First-principles data

Li2Fe2NbO6 in #1
functional: r2SCAN+U
E_form: -2.23 eV per atom

NiAs-type BaO in P63/mmc
functional: r2SCAN
net magnetization: 0.00 Bohr magnetons per atom

LiNiFeV2O8 in #8
functional: r2SCAN+U
largest local moment: 3.99 Bohr magnetons
μ_0M_s: 0.00 T
energy of the lowest non-ferromagnetic order relative to the ferromagnetic state: -6 meV per magnetic atom

Zr3CuH4 in #123
functional: r2SCAN
volume per atom: 11.2 Å³/atom

K2H4Si3B2O12 in #43
functional: r2SCAN+rVV10
net magnetization: 0.00 Bohr magnetons per atom

KCl3 in #12
functional: r2SCAN
ρ: 1.78 g/cm^3
energy relative to the most stable decomposition products: 32 meV/atom
E_coh per atom: 2.35 eV per atom

Lu2B4O9 in #2
functional: HSE06
calculated E_gap: 7.70 eV

La2Re7 in #166
functional: r2SCAN
calculated E_gap: 0.00 eV

LiZnPS4 in #82
functional: r2SCAN+rVV10
ρ: 2.79 g/cm^3
energy relative to the most stable decomposition products: 12 meV/atom
E_coh per atom: 3.51 eV per atom

KNbWO6 in Ima2
functional: r2SCAN
volume per atom: 15.6 Å³/atom

TiPdSn in P63/mmc
functional: r2SCAN
largest local moment: 0.97 Bohr magnetons
μ_0M_s: 0.00 T
magnitude of the spin polarisation of the Fermi-level density of states: 0.0 %

NaVWO6 in P-1
functional: r2SCAN
energy relative to the most stable decomposition products: 5 meV/atom

LuAgS2 in #109
functional: r2SCANh
net magnetization: 0.00 Bohr magnetons per atom

Be2TcN3 in #194
functional: PBEsol, quasi-harmonic to first order
average linear thermal expansion coefficient at room temperature (PBEsol): 4.4 ppm/K
average αL (PBEsol, 300–1000 K): 6.7 ppm/K
PBEsol Grüneisen parameter γ at room temperature: 1.18
isochoric thermal pressure coefficient at room temperature calculated with the PBEsol functional: 3.39 MPa/K
coefficient of linear thermal expansion parallel to the a axis at room temperature calculated with PBEsol: 4.8 ppm/K
PBEsol linear thermal expansion coefficient along the b axis at room temperature: 4.8 ppm/K

Sc2RuB6 in #65
functional: PBE
E_form: -0.75 eV per atom

MgZr2In7 in #123
functional: r2SCAN
net magnetization: 0.00 Bohr magnetons per atom

LiCaSb in #62
functional: r2SCAN+rVV10
ρ: 3.86 g/cm^3
energy relative to the most stable decomposition products: -89 meV/atom
E_coh per atom: 3.32 eV per atom

Tl2HgZnF6 in #148, gap: HSE06, wavelength: 589, thickness: 500
functional: r2SCAN with independent particles and HSE06's gap
ion-clamped dielectric constant within the independent-particle approximation (IPA): 3.33

Si2O3(SO4) in #5
functional: r2SCAN0
calculated E_gap: 8.76 eV

FeBe in #194
functional: r2SCAN
E_form: -0.06 eV per atom

VO in #38
functional: r2SCAN+U
largest local moment: 2.15 Bohr magnetons
μ_0M_s: 0.00 T
energy of the lowest non-ferromagnetic order relative to the ferromagnetic state: -450.1 meV per magnetic atom

Cu2FeVO4 in #12
functional: r2SCAN+U
frozen-geometry energy gain of ferromagnetic over antiparallel order: -14.5 meV per magnetic atom
Δ(E_AFM − EFM) per +1% volumetric strain: 1.69 meV per magnetic atom
volume expansion with ferromagnetically aligned spins relative to antiferromagnetically aligned spins: 0.39 %
ratio of magnetic moment magnitudes, parallel to antiparallel spin order: 1.02
proportion of the energy gain from antiparallel spin ordering removed by expanding the cell volume by 1%: 11.7 %
energy of the ferromagnetic state relative to the antiferromagnetic state at the same geometry: 14 meV per magnetic atom

Ni2NbAl in #225
functional: r2SCAN
ρ: 7.49 g/cm^3
energy relative to the most stable decomposition products: 19 meV/atom
E_coh per atom: 5.28 eV per atom
DOS(EF): 0.54 per eV per atom

MgNiH3 in #221
functional: PBEsol
ρ: 3.93 g/cm^3
DOS(EF): 0.13 per eV per atom

Sc2O3 in Fddd
functional: PBE
volume per atom: 13.0 Å³/atom
measured: Sc2O3 (Ia-3): volume = 11.80 Å³/atom (diffraction)

CdVF4 in #109, start: HSE06
functional: DFT (HSE06)
HSE06 starting-point band gap for G0W0: 1.31 eV

LiMgAuSn in #216
functional: r2SCAN
volume per atom: 18.2 Å³/atom
measured: volume = 16.89 Å³/atom (diffraction)

Tl3VS4 in #217
functional: PBE
ρ: 5.81 g/cm^3
energy relative to the most stable decomposition products: -91 meV/atom
E_coh per atom: 3.58 eV per atom
measured: density = 6.24 g/cm³ (cubic)

WO3 in #197
functional: r2SCAN+rVV10
shear modulus: 35 GPa
E: 85 GPa

CsCl-type TiRh
functional: r2SCAN
net magnetization: 0.00 Bohr magnetons per atom

CoTa4Te4 in P4/m
functional: r2SCAN+rVV10
volume per atom: 29.1 Å³/atom

AuICl in #72
functional: r2SCAN+rVV10
calculated E_gap: 0.70 eV